{"compound": "FInO3Te(100) surface", "space_group": "P21/c", "method": "r2SCAN+rVV10", "electron affinity at the semilocal level [eV]": 2.83, "ionization energy (IE) calculated with a semilocal XC functional [eV]": 6.81}
{"compound": "AlBiCa", "space_group": "I4/mmm", "method": "r2SCAN+rVV10", "theoretical band gap [eV]": 0.00}
{"compound": "P3YZn3", "space_group": "P63/mmc", "method": "an optimally tuned hybrid (PBE-based)", "SR exact-exchange weight from optimal tuning [%]": 19.9, "spread of the Wannier function used for tuning [Å²]": 3.94}
{"compound": "HfTaC", "space_group": "Pnma", "system": "(011) surface", "method": "DFT-r2SCAN", "surface formation energy [J/m2]": 2.59}
{"compound": "cubic SrSnO3", "space_group": "Pm-3m", "method": "DFT-HSE06", "theoretical band gap [eV]": 3.25, "observed": "SrSnO3 (Pnma): band gap = 3.9 eV (powder, 295 K, UV-Vis-NIR reflectance)"}
{"compound": "GeRh3Sm2(10-11) surface", "space_group": "R-3m", "method": "DFT-r2SCAN", "electron work function [eV]": 3.07}
{"compound": "Hg3In2Se6", "space_group": "C2", "method": "HSEsol", "theoretical band gap [eV]": 0.94}
{"compound": "NaCa2IO6", "space_group": "P21/c", "system": "(011) surface", "method": "r2SCAN+rVV10", "electron affinity at the semilocal level [eV]": 1.40, "ionization energy (IE) calculated with a semilocal XC functional [eV]": 5.24}